Computed values

| Compound | Symmetry | Case | Theory | Remark | Result | lab value |
|---|---|---|---|---|---|---|
| ScGaAl4N6 | Cm | - | GGA-PBEsol | - | density 3.807 g/cm³; mean distance to the nearest neighbour 1.908 Å; lattice constant a 5.536 Å; lattice constant b 9.601 Å; lattice constant c 5.033 Å; β of the conventional cell 90.09 ° | - |
| SiGe | Cm | +2.4% uniaxial strain along [010] | GGA-PBEsol | doubtful: the gap is so narrow that the bands may be inverted | hole mass (harmonic mean over directions) 0.133 m_e | - |
| NaLiNb2O6 | R3 | at 1.5 GPa | PBE0@PBE | - | computed smallest direct gap 5.817 eV | - |
| V5B2Si | I4/mcm | -1.6% biaxial strain in the (100) plane | r²SCAN | - | volume 11 Å³/atom | unstrained V5B2Si (I4/mcm): volume = 11.38 Å³/atom (diffraction) |
| Ge2Y2Te5 | P-3m1 | - | DFT-LDA | - | computed band gap 0.9 eV | - |
| SnGeSi8C10 | R3m | - | GGA-PBEsol | - | volume 11 Å³/atom | - |
| Ru2CoIrSi8 | R3m | at 6 GPa | GGA-PBEsol | - | volume 14 Å³/atom | - |
| V2InC | P63/mmc | -1.5% biaxial strain in the (0001) plane | GGA-PBEsol | - | volume 13 Å³/atom | - |
| chalcopyrite CuBS2 | - | +1% biaxial strain in the (001) plane | DFT-LDA | - | computed smallest direct gap 1.556 eV | unstrained CuBS2 (I-42d): band gap = 3.61 eV (powder, UV-Vis diffuse reflectance) |
| TaGe2 | P6222 | - | PET-OMat-S (machine-learned potential) | - | volume 16 Å³/atom | volume = 15.79 Å³/atom (diffraction) |
| KYSn2O6 | Fm-3m | - | GGA-PBEsol | - | transverse speed of sound in a polycrystal 3.938 km/s; elastic Debye temperature 555.5 K | - |
| RuV2NbO8 | Cm | +2.25% uniaxial strain along [001], other dimensions held | GGA-PBEsol | - | net magnetic moment 0.1 μB/atom | - |
| Pt | - | - | GGA-PBEsol | - | elastic constant C44 84.23 GPa | C44 = 76.5 GPa (single crystal, 300 K) |
| PtPI | - | sheet, +4% biaxial strain in its plane | r²SCAN | doubtful | electron affinity 4.1 eV | - |
| AgLaTa2O7 | P4/mmm | - | GGA-PBE | - | computed band gap 1.8 eV | - |
| WMo2ReS8 | P3m1 | - | PBE+D3(BJ) | - | volume 17 Å³/atom | - |
| Ge3Si3N8 | R3 | -3.6% biaxial strain in the (0001) plane, other dimensions held | GGA-PBE | - | mean in-plane stress, positive in tension -22.52 GPa | - |
| Ga6PN5 | P31m | +0.5% biaxial strain in the (0001) plane | GGA-PBEsol | doubtful | mean electronic relative permittivity 7.121 | - |
| Ta2VC3 | I4/mmm | - | GGA-PBE | - | density of states within about 0.2 eV of the Fermi level 0.408 states/eV per atom | - |
| Mg4SnSiO8 | F-43m | - | optB88-vdW | - | bulk modulus 149 GPa | - |
| Ga2AlP2As | P3m1 | - | GGA-PBE | doubtful | mean electronic relative permittivity 10.66; long-wavelength refractive index (mean over directions) 3.265 | - |
| MnPtAs | F-43m | no spin | DFT-LDA | - | computed band gap 0.0 eV | - |
| Li2AgAlN2 | Pmn21 | at 3 GPa | GGA-PBE | - | hole mass (harmonic mean over directions) 1.670 m_e | - |
| HfPtS4 | P2/m | - | PBE+D3(BJ) | - | bulk modulus 42 GPa | - |